First-principles data

With AM05, we obtain for H2TeO3 (P1) (pressure: 5 GPa) a hole effective mass (harmonic mean over directions) of 1.821 m_e.

Calculations on nantokite (copper(I) chloride) ((110) biaxial strain, ε = -0.75%) with CHGNet 0.3.0+D3(BJ) (machine-learned potential) yield an energy relative to the unstrained structure of 0.670 meV atom⁻¹ and an avg. in-plane stress (+ = tension) of -0.703 GPa.

With PBE, we obtain for a two-dimensional (2D) nanosheet of HgSbSe2S an IP of 5.78 eV.

With PBE+D3, we obtain for fluorite calcium fluoride a lowest ω_opt(Γ) (< 0 if imaginary) of 243.0 1/cm, an average high-frequency dielectric constant of 2.263, a mean long-wavelength refractive index of 1.504 and a linear birefringence (e-ray index minus o-ray index) of 0.000. In the lab, it shows an electronic permittivity of 2.02 (295 K, infrared reflectivity) and a refractive index of 1.4338 (cubic, single crystal, at 589 nm, 298 K). In the lab, CaF2 (Fm-3m) shows a size of the birefringence of 0.0025 (evaporated film, from columnar microstructure, optic axis normal to film).

Calculations on AgLa3GeS7 (P63) (+2% (0001) biaxial strain, out-of-plane dimension fixed) with r2SCAN yield a CBM effective mass of 1.14 m_e.

With PET-MAD-S 1.6 (machine-learned potential), we obtain for GeSi4C4Sn (P3m1) a cell volume per atom of 13.2 Å^3/atom.

Calculations on InGa2PBi2 (I-4m2) with PBE yield a C33 of 59.06 GPa and a C44 of 21.94 GPa.

Calculations on TiZr2HfN4 (P2/m) with WC yield a mean density of states in a window of roughly ±0.2 eV centred on EF of 0.385 states/eV per atom.

With PBEsol, we obtain for LiScO2 (lithium scandate) (I41/amd) (remark: doubtful) a hole effective mass (harmonic mean over directions) of 0.953 m_e.

Calculations on WP (tungsten phosphide) (Fm-3m) with PBEsol yield a crystallographic density Dx of 12.00 g/cm3, an avg. NN distance rNN of 2.459 Å, a cell parameter a of 4.917 Å and a smallest separation between any tungsten atom and another atom of 2.459 Å. As measured, WP (Pnma) has a density of 12.4 g/cm³.

With PBEsol, we obtain for C3Si (P3m1) (+2.4% [0001]/[1-100] shear strain) a static dielectric constant κ of 8.9.

With LDA, we obtain for hexagonal diamond Sn (P63/mmc) (remark: without LO-TO splitting) a top zone-centre optical mode of 196 1/cm. When Sn (β-Sn, I41/amd) is measured, the highest zone-centre phonon is 132.5 cm⁻¹ (Γ5 mode, neutron scattering).